1. HfCuAl5 (P4/mmm): r2SCAN-L volume per atom 16.3 Å^3/atom
2. V2AlC MAX phase (P63/mmc), -1% biaxial strain in the (11-20) plane: DFT-HSE06 (remark: without LO-TO splitting) top zone-centre optical mode 732 cm^-1
3. Cd3MgSe3Te (P3m1): DFT-PBEsol me* 0.08 m₀
4. Hg2Zn4S5Se (R3m), -1% biaxial strain in the (0001) plane: optB88-vdW calculated bandgap energy 0.44 eV
5. Cd2ZnSe3 (Cc): DFT-PBEsol (remark: doubtful) direction-averaged optical dielectric constant 7.952, orientationally averaged refractive index in the long-wavelength limit 2.820
6. Bi2Se3 (P21/m), -1.5% biaxial strain in the (100) plane: DFT-r2SCAN maximum first-shell bond length around bismuth 3.113 angstrom, perpendicular strain ε⊥ along the (100) normal 1.399 %
7. IrNiSn4 (P4/mmm): DFT-r2SCAN (remark: without LO-TO splitting) top zone-centre optical mode 188 cm^-1
8. Na3VO8 (I-42m): MACE-MPA-0 (machine-learned potential) volume per atom 12.8 Å^3/atom
9. SrIrGe3 (I4mm): vdW-DF3-opt2 density of states within about 0.2 eV of the Fermi energy 0.349 states/eV per atom
10. tetragonal SiS2 (I-42d): DFT-r2SCAN volume per atom 22.3 Å^3/atom; vs experiment: volume 21.34 Å³/atom (diffraction)
11. W3TiC2Si2 (P3m1): PBEsol+SOC calculated bandgap energy 0.00 eV
12. AlGa5N3P3 (Cm): DFT-r2SCAN (remark: doubtful: it includes the strain energy of another functional's geometry) energy of mixing ΔE_mix (reference states: Al2NP and Ga2NP, both in space group R3m) 18.05 meV/atom
13. LiFeF6 (R-3), on the lattice of LiOsF6: LAK net magnetization 0.38 Bohr magnetons per atom
14. MoNbW2C2 (Pm): SevenNet-0 (machine-learned potential) softest optical mode frequency at q = 0 (negative if unstable) 100.3 cm^-1
15. Ba2TiSnO6 (Fm-3m): N12 (remark: doubtful: the cell and its end members may not have kept one structure) energy of mixing ΔE_mix (reference states: BaSnO3 and BaTiO3, both in space group Pm-3m) -7.760 meV/atom
16. Sr2Sc2O2S3 (C2/m): DFT-r2SCAN calculated bandgap energy 2.27 eV
17. MgSnO3 (P21/m), +3% biaxial strain in the (001) plane, other dimensions held: rVV10 softest optical mode frequency at q = 0 (negative if unstable) 72.19 cm^-1
18. Hf2NbC2N (I4mm): PET-OMAD-S (machine-learned potential) heat of formation -1.23 eV atom⁻¹
19. NaLiBe2Sb2 (P-3m1), +2.4% uniaxial strain along [11-20]: DFT-r2SCAN volume per atom 20.4 Å^3/atom
20. HfTiMoAu (P4mm): DFT-r2SCAN (remark: doubtful) density of states within about 0.2 eV of the Fermi energy 0.726 states/eV per atom
21. LiBrF2 (R-3m): DFT-HSE06 heat of formation -1.70 eV atom⁻¹
22. Ni4ZnAl3 (P4/mmm): PET-OMat-S (machine-learned potential) elastic constant C44 113.8 GPa, isotropic Poisson ratio (VRH) 0.331, aggregate compressional wave velocity VP 5.958 km s⁻¹, polycrystalline transverse sound velocity 2.995 km s⁻¹, θD^el 436.6 K
23. ReIr5 (Cmmm): DFT-r2SCAN density 22.26 g/cm³, average distance from each atom to its closest neighbor 2.679 angstrom, average distance between Re and its 12 nearest neighbours 2.700 angstrom
24. Zn2PBr (P-4m2): DFT-r2SCAN direction-averaged lattice contribution to the thermal conductivity at 300 K 2.212 W/mK, lattice contribution to the thermal conductivity normal to the c axis at 300 K 2.700 W/mK, κph ∥ c at 300 K 1.236 W/mK, isotopically pure lattice thermal conductivity κ_pure at 300 K, averaged over x, y and z 2.243 W/mK
25. orthorhombic BaSi2, +1.6% biaxial strain in the (010) plane, other dimensions held: evGW@r2SCAN calculated minimum direct band gap 1.756 eV; vs experiment: BaSi2 (Pnma): smallest direct gap 1.39 eV (film, 500 nm, 295 K, direct absorption edge from photocurrent spectrum)
26. wurtzite BeO (P63mc), +1% biaxial strain in the (10-10) plane: MS-B86bl E_strain 1.922 meV/atom, mean in-plane stress σ∥ (positive = tensile) 4.705 GPa
27. CdIn2PbO6 (R3): SevenNet-l3i5 (machine-learned potential) incompressibility 129 GPa
28. Na3GaP2O8 (C2/m): DFT-PBEsol (remark: without LO-TO splitting) top zone-centre optical mode 1156 cm^-1
29. Rb4NbO4 (C2/m): MACE-MPA-0 (machine-learned potential) (remark: without LO-TO splitting) top zone-centre optical mode 650 cm^-1
30. ZrNbGa2Sb2 (P4mm): PET-OMat-S (machine-learned potential) incompressibility 94 GPa
31. Zr3S2Se2Te2 (P3m1): r2SCAN+D3(BJ) volume per atom 26.3 Å^3/atom
32. CaRuNiSi2 (I-4m2): DFT-PBEsol basal-plane ρλ 16.59 10⁻¹⁶ Ω m², product of resistivity and electron mean free path along the c direction 12.98 10⁻¹⁶ Ω m², isotropic Poisson ratio (VRH) 0.242, aggregate compressional wave velocity VP 6.554 km s⁻¹, polycrystalline transverse sound velocity 3.825 km s⁻¹, θD^el 505.1 K